[DFT-PBEsol] BaS (F-43m): G_Hill = 3.67 GPa, isotropic Young's modulus in the Voigt–Reuss–Hill (VRH) scheme = 10.57 GPa, C11 = 31.85 GPa, C12 = 29.21 GPa, C44 = 7.05 GPa, Poisson's ratio (Voigt–Reuss–Hill average) = 0.441
[MACE-MPA-0 (machine-learned potential)] LiCrCoIO6 (R3) (remark: doubtful: it relaxed to a cell whose proportions differ from the given one's by over 8%): G_Hill = 36.43 GPa, isotropic Young's modulus in the Voigt–Reuss–Hill (VRH) scheme = 95.94 GPa, C11 = 195.1 GPa, C12 = 73.02 GPa, C13 = 42.46 GPa, C33 = 115.9 GPa
[PET-MAD-S 1.6 (machine-learned potential)] Ba2SrCa (F-43m): G_Hill = 5.07 GPa, isotropic Young's modulus in the Voigt–Reuss–Hill (VRH) scheme = 13.13 GPa, C11 = 12.24 GPa, C12 = 9.89 GPa, C44 = 11.85 GPa, Poisson's ratio (Voigt–Reuss–Hill average) = 0.295
[PET-OMAD-S (machine-learned potential)] Sc12Ir2Te3Se (P-6): G_Hill = 36.46 GPa, isotropic Young's modulus in the Voigt–Reuss–Hill (VRH) scheme = 94.47 GPa, highest zone-center phonon frequency of the computed cell = 268.8 cm^-1, excess enthalpy over a mechanical mixture of P-62m Sc6IrTe2 and P-62m Sc6IrSe2 = 3.038 meV/atom, Poisson's ratio (Voigt–Reuss–Hill average) = 0.295, vL (polycrystal) = 4.529 km s⁻¹
[MACE-MPA-0 (machine-learned potential)] L10 FeNi: G_Hill = 86.87 GPa, isotropic Young's modulus in the Voigt–Reuss–Hill (VRH) scheme = 224.4 GPa, Poisson's ratio (Voigt–Reuss–Hill average) = 0.292, vL (polycrystal) = 5.946 km s⁻¹, speed of sound (shear waves, polycrystal) = 3.225 km s⁻¹, elastic Debye temperature θD = 476.2 K [lab value: FeNi (alloy, Fm-3m): Debye temperature = 419 K (from elastic constants, from low-temperature single-crystal elastic constants)]
[PET-OMat-S (machine-learned potential)] ScZrRuCo (F-43m): G_Hill = 61.00 GPa, isotropic Young's modulus in the Voigt–Reuss–Hill (VRH) scheme = 160.4 GPa, C11 = 234.9 GPa, C12 = 98.60 GPa, C44 = 56.63 GPa, Poisson's ratio (Voigt–Reuss–Hill average) = 0.315
[PET-OMat-S (machine-learned potential)] Li4Ga4S4TeSe3 (P1): G_Hill = 19.87 GPa, isotropic Young's modulus in the Voigt–Reuss–Hill (VRH) scheme = 50.67 GPa, highest zone-center phonon frequency of the computed cell = 384.1 cm^-1, excess enthalpy over a mechanical mixture of Cc LiGaSTe and Cc LiGaSSe = 4.802 meV/atom, Poisson's ratio (Voigt–Reuss–Hill average) = 0.276, vL (polycrystal) = 4.208 km s⁻¹
[MACE-MPA-0 (machine-learned potential)] Rh3Co4 (R3m): G_Hill = 111.2 GPa, isotropic Young's modulus in the Voigt–Reuss–Hill (VRH) scheme = 285.6 GPa, C11 = 412.4 GPa, C12 = 154.4 GPa, C13 = 119.7 GPa, C33 = 382.0 GPa
[DFT-PBEsol] KGeF2I (P2_1/m): G_Hill = 5.17 GPa, isotropic Young's modulus in the Voigt–Reuss–Hill (VRH) scheme = 13.44 GPa, highest zone-center phonon frequency of the computed cell = 520.6 cm^-1, vL (polycrystal) = 2.316 km s⁻¹
[PET-OMat-S (machine-learned potential)] Ti4MnSe8 (F-43m): G_Hill = 14.80 GPa, isotropic Young's modulus in the Voigt–Reuss–Hill (VRH) scheme = 40.16 GPa, C11 = 57.59 GPa, C12 = 41.15 GPa, C44 = 21.94 GPa, Poisson's ratio (Voigt–Reuss–Hill average) = 0.356
[EAM (force field)] CoAu8 (I4/mmm) (remark: not the ground state): G_Hill = 33.30 GPa, isotropic Young's modulus in the Voigt–Reuss–Hill (VRH) scheme = 93.89 GPa, C11 = 228.1 GPa, C12 = 130.5 GPa, C13 = 161.8 GPa, C33 = 198.8 GPa
[PET-OMat-S (machine-learned potential)] Co2PdPt (P-1): G_Hill = 67.11 GPa, isotropic Young's modulus in the Voigt–Reuss–Hill (VRH) scheme = 179.2 GPa, highest zone-center phonon frequency of the computed cell = 257.6 cm^-1, Poisson's ratio (Voigt–Reuss–Hill average) = 0.335, vL (polycrystal) = 4.565 km s⁻¹, speed of sound (shear waves, polycrystal) = 2.273 km s⁻¹
[PET-OMat-S (machine-learned potential)] TaNb3Pt12 (Fmm2): G_Hill = 95.86 GPa, isotropic Young's modulus in the Voigt–Reuss–Hill (VRH) scheme = 254.9 GPa, highest zone-center phonon frequency of the computed cell = 199.3 cm^-1, excess enthalpy over a mechanical mixture of Pmmn TaPt3 and Pmmn NbPt3 = -0.357 meV/atom, Poisson's ratio (Voigt–Reuss–Hill average) = 0.329, vL (polycrystal) = 4.543 km s⁻¹
[PET-MAD-S 1.6 (machine-learned potential)] V3C (Cmcm): G_Hill = 108.1 GPa, isotropic Young's modulus in the Voigt–Reuss–Hill (VRH) scheme = 278.3 GPa, Poisson's ratio (Voigt–Reuss–Hill average) = 0.287, vL (polycrystal) = 7.522 km s⁻¹, speed of sound (shear waves, polycrystal) = 4.111 km s⁻¹, elastic Debye temperature θD = 619.5 K
[PET-OMAD-S (machine-learned potential)] BaPtGaSnGe (Aem2): G_Hill = 32.74 GPa, isotropic Young's modulus in the Voigt–Reuss–Hill (VRH) scheme = 85.23 GPa, Poisson's ratio (Voigt–Reuss–Hill average) = 0.302, vL (polycrystal) = 3.659 km s⁻¹, speed of sound (shear waves, polycrystal) = 1.950 km s⁻¹, elastic Debye temperature θD = 228.4 K
[DFT-r2SCAN] LiAgGa2S4 (I-4): G_Hill = 23.10 GPa, isotropic Young's modulus in the Voigt–Reuss–Hill (VRH) scheme = 61.03 GPa, C11 = 78.25 GPa, C12 = 43.01 GPa, C13 = 48.98 GPa, C33 = 72.65 GPa
[PET-OMat-S (machine-learned potential)] Al2GeTe (I-42d): G_Hill = 26.57 GPa, isotropic Young's modulus in the Voigt–Reuss–Hill (VRH) scheme = 67.01 GPa, C11 = 71.65 GPa, C12 = 34.66 GPa, C13 = 34.19 GPa, C33 = 71.37 GPa
[EAM (force field)] Pt2Ag3 (I4/mmm): G_Hill = 47.39 GPa, isotropic Young's modulus in the Voigt–Reuss–Hill (VRH) scheme = 128.6 GPa, C11 = 273.6 GPa, C12 = 103.4 GPa, C13 = 125.4 GPa, C33 = 150.5 GPa
[DFT-r2SCAN] ZnGePAs (Cc): G_Hill = 49.98 GPa, isotropic Young's modulus in the Voigt–Reuss–Hill (VRH) scheme = 123.6 GPa, Poisson's ratio (Voigt–Reuss–Hill average) = 0.237, vL (polycrystal) = 5.497 km s⁻¹, speed of sound (shear waves, polycrystal) = 3.228 km s⁻¹, elastic Debye temperature θD = 385.5 K
[DFT-PBEsol] Ca2PdPt5Al4 (Cmmm): G_Hill = 75.44 GPa, isotropic Young's modulus in the Voigt–Reuss–Hill (VRH) scheme = 192.4 GPa, highest zone-center phonon frequency of the computed cell = 427.9 cm^-1, excess enthalpy over a mechanical mixture of P6/mmm CaPt3Al2 and P6/mmm CaPd3Al2 = -3.610 meV/atom, Poisson's ratio (Voigt–Reuss–Hill average) = 0.275, vL (polycrystal) = 4.910 km s⁻¹
[MACE-MPA-0 (machine-learned potential)] V2Fe3Pt3 (C222): G_Hill = 99.43 GPa, isotropic Young's modulus in the Voigt–Reuss–Hill (VRH) scheme = 255.0 GPa, highest zone-center phonon frequency of the computed cell = 238.6 cm^-1, Poisson's ratio (Voigt–Reuss–Hill average) = 0.282, vL (polycrystal) = 5.020 km s⁻¹, speed of sound (shear waves, polycrystal) = 2.765 km s⁻¹
[PET-OMat-S (machine-learned potential)] Ag2TeSeS (Cm): G_Hill = 5.52 GPa, isotropic Young's modulus in the Voigt–Reuss–Hill (VRH) scheme = 15.28 GPa, highest zone-center phonon frequency of the computed cell = 348.2 cm^-1, excess enthalpy over a mechanical mixture of C2/m Ag2Te2S and C2/m Ag2Se2S = -2.856 meV/atom, Poisson's ratio (Voigt–Reuss–Hill average) = 0.384, vL (polycrystal) = 2.272 km s⁻¹
[MACE-MPA-0+D3(BJ) (machine-learned potential)] Hf2TiS4Se2 (P-3m1): G_Hill = 24.90 GPa, isotropic Young's modulus in the Voigt–Reuss–Hill (VRH) scheme = 62.58 GPa, C11 = 137.4 GPa, C12 = 26.58 GPa, C13 = 15.18 GPa, C33 = 48.06 GPa
[PET-OMat-S (machine-learned potential)] MnAg8 (I4/mmm): G_Hill = 23.15 GPa, isotropic Young's modulus in the Voigt–Reuss–Hill (VRH) scheme = 63.59 GPa, C11 = 122.2 GPa, C12 = 52.86 GPa, C13 = 77.10 GPa, C33 = 96.27 GPa
[PET-OMAD-S (machine-learned potential)] V3MoGe8 (Immm): G_Hill = 108.0 GPa, isotropic Young's modulus in the Voigt–Reuss–Hill (VRH) scheme = 260.1 GPa, highest zone-center phonon frequency of the computed cell = 272.9 cm^-1, excess enthalpy over a mechanical mixture of I4/mmm MoGe2 and I4/mmm VGe2 = 0.285 meV/atom, Poisson's ratio (Voigt–Reuss–Hill average) = 0.204, vL (polycrystal) = 6.037 km s⁻¹
[SevenNet-0 (machine-learned potential)] CuHg2GaTeS3 (Cm): G_Hill = 14.23 GPa, isotropic Young's modulus in the Voigt–Reuss–Hill (VRH) scheme = 38.97 GPa, highest zone-center phonon frequency of the computed cell = 288.8 cm^-1, excess enthalpy over a mechanical mixture of I-42m CuHg2GaS4 and I-42m CuHg2GaTe4 = 22.42 meV/atom, Poisson's ratio (Voigt–Reuss–Hill average) = 0.369, vL (polycrystal) = 3.308 km s⁻¹
[DFT-HSE06] Sc10Ga3As3 (P-62m): G_Hill = 70.10 GPa, isotropic Young's modulus in the Voigt–Reuss–Hill (VRH) scheme = 166.1 GPa, C11 = 202.5 GPa, C12 = 53.18 GPa, C13 = 34.26 GPa, C33 = 152.2 GPa
[SevenNet-0 (machine-learned potential)] BaCaPt3Cu (R3m): G_Hill = 29.67 GPa, isotropic Young's modulus in the Voigt–Reuss–Hill (VRH) scheme = 81.87 GPa, excess enthalpy over a mechanical mixture of R-3m Ca2Pt3Cu and R-3m Ba2Pt3Cu = 27.30 meV/atom, Poisson's ratio (Voigt–Reuss–Hill average) = 0.380, vL (polycrystal) = 3.662 km s⁻¹, speed of sound (shear waves, polycrystal) = 1.613 km s⁻¹
[MACE-MPA-0 (machine-learned potential)] Sc3Ni8In (P3m1): G_Hill = 57.27 GPa, isotropic Young's modulus in the Voigt–Reuss–Hill (VRH) scheme = 150.3 GPa, C11 = 229.1 GPa, C12 = 99.68 GPa, C13 = 81.60 GPa, C33 = 215.6 GPa
[SevenNet-l3i5 (machine-learned potential)] NbPtGe (P-6m2): G_Hill = 14.58 GPa, isotropic Young's modulus in the Voigt–Reuss–Hill (VRH) scheme = 42.60 GPa, C11 = 229.2 GPa, C12 = 222.2 GPa, C13 = 163.1 GPa, C33 = 172.8 GPa
[MACE-MPA-0 (machine-learned potential)] Ti6Ga2O (Fm-3m): G_Hill = 46.27 GPa, isotropic Young's modulus in the Voigt–Reuss–Hill (VRH) scheme = 126.1 GPa, C11 = 170.2 GPa, C12 = 143.7 GPa, C44 = 99.41 GPa, Poisson's ratio (Voigt–Reuss–Hill average) = 0.362
[EAM (force field)] Co2AgAl4 (R-3m) (remark: doubtful: it relaxed to a cell whose proportions differ from the given one's by over 8%): G_Hill = 41.33 GPa, isotropic Young's modulus in the Voigt–Reuss–Hill (VRH) scheme = 109.8 GPa, C11 = 180.4 GPa, C12 = 84.18 GPa, C13 = 69.72 GPa, C33 = 159.4 GPa